DFT results

Crystal & Symmetry & Case & Functional & Remark & Result & measured \\
\hline
Al2B4N5As & R3 & neutral B(i), 48-atom cell, from the pure elements & DFT-LDA & doubtful: it includes the strain energy of another functional's geometry & defect formation energy 2.2 eV & - \\
Ge2SbPTe6 & Pm & - & DFT-LDA & - & calculated band gap 0.0 eV & - \\
SiCO4 & P1 & - & HSE06 hybrid DFT & - & energy of mixing from SiO2 and CO2 in the P1 structure 31.52 meV/atom & - \\
Ba2Au4In3Sb & P-4m2 & neutral V(Au) (site 1 of 3), 30-atom cell & r²SCAN+SOC & - & density of states within about 0.4 eV of the Fermi level 0.474 states/eV per atom & - \\
MnFe2PdNi2 & P4/mmm & - & BEEF-vdW & - & net moment 1.8 μB/atom & - \\
Y3ScAg2 & P4/mmm & - & PET-MAD-S 1.6 (machine-learned potential) & - & elastic constant C44 37.06 GPa; Poisson's ratio (Hill average) 0.294; longitudinal speed of sound in a polycrystal 3.966 km/s; transverse speed of sound in a polycrystal 2.142 km/s; elastic Debye temperature 241.2 K & - \\
Hf2ZrS2Se4 & P3m1 & Sc substituting for Zr, 1 in 4 & rev-vdW-DF2 & - & substitution energy 0.1 eV & - \\
nickelous oxide (NiO) & R-3m & substitutional vanadium on the nickel site, 1 in 26 & DSH & - & calculated widest gap near the Fermi level 3.528 eV; calculated gap between filled and empty levels 0.915 eV; net spin moment of the cell 1 μB; largest spin moment on one atom 2.329 μB & undoped NiO (R-3m): band gap 4.0 eV (powder, O K-edge x-ray emission and absorption) \\
ordered Mg0.5Cd0.5S0.5Se0.5(100) surface & Pmn21 & 4.2 Å film & DFT-LDA & - & calculated smallest direct gap 2.757 eV & - \\
platinum disulphide (PtS2) & P63mc & isolated sheet, 1 layer & HSE06+D3(BJ) & - & calculated band gap 2.7 eV & PtS2 (1T layered, P-3m1): band gap 1.03 eV (few layers, film, 3.8 nm, 77 K, STS) \\
EuCl2 & Pnma & - & HSE06 hybrid DFT & - & calculated band gap 3.3 eV & - \\
Ga6Te5Se & Cm & - & rVV10 & - & mean electron mass 0.12 m_e & - \\
Au6Sn2Bi(001) surface & C2/c & 3.5 Å film & r2SCAN meta-GGA & - & surface energy 0.6 J/m2 & - \\
LiLuTe2 & R-3m & - & mBEEF & doubtful: it includes the strain energy of another functional's geometry & energy of formation -1.3 eV/atom & - \\
HfGeN2O(010) surface & Cc & 6.2 Å film & DFT (PBEsol) & doubtful: the cells may differ in a second way, such as a distortion that only some of them made, so their differences needn't come from the stated change & surface energy 1.3 J/m2 & - \\
scheelite lutetium vanadate & - & - & HISS & - & calculated band gap 5.1 eV & LuVO4 (I41/amd): band gap 3.87 eV (luminescence excitation spectra) \\
TiAuZnGa & Pmmm & neutral Au vacancy, 32-atom cell & HSE06 hybrid DFT & - & density of states within about 0.4 eV of the Fermi level 0.482 states/eV per atom & - \\
TaRhNiZn & I-4m2 & W(Ta), 1 in 8 & r²SCAN+SOC & doubtful: the average over energy may be far from the value at the Fermi level itself, and can even change the other way & density of states within about 0.4 eV of the Fermi level 0.543 states/eV per atom & - \\
TaW7 & P-4m2 & - & SOGGA11 & - & density of states within about 0.4 eV of the Fermi level 0.516 states/eV per atom & - \\
Mg2RuH6 & Fm-3m & (111) surface, 3.8 Å film & BLYP & - & electron affinity 1.6 eV & - \\
As7P5Te12 & Cm & - & r²SCAN+D3(BJ) & - & volume 26 Å³/atom & - \\
Ta6VC7 & R-3m & - & r²SCAN+SOC & - & energy of formation -0.7 eV/atom & - \\
Ca5Mg4Y & P4/mmm & - & DFT (PBEsol) & - & volume 31 Å³/atom & - \\
BaAsF & Cmcm & - & r2SCAN meta-GGA & doubtful & density of states within about 0.2 eV of the Fermi level 0.161 states/eV per atom & - \\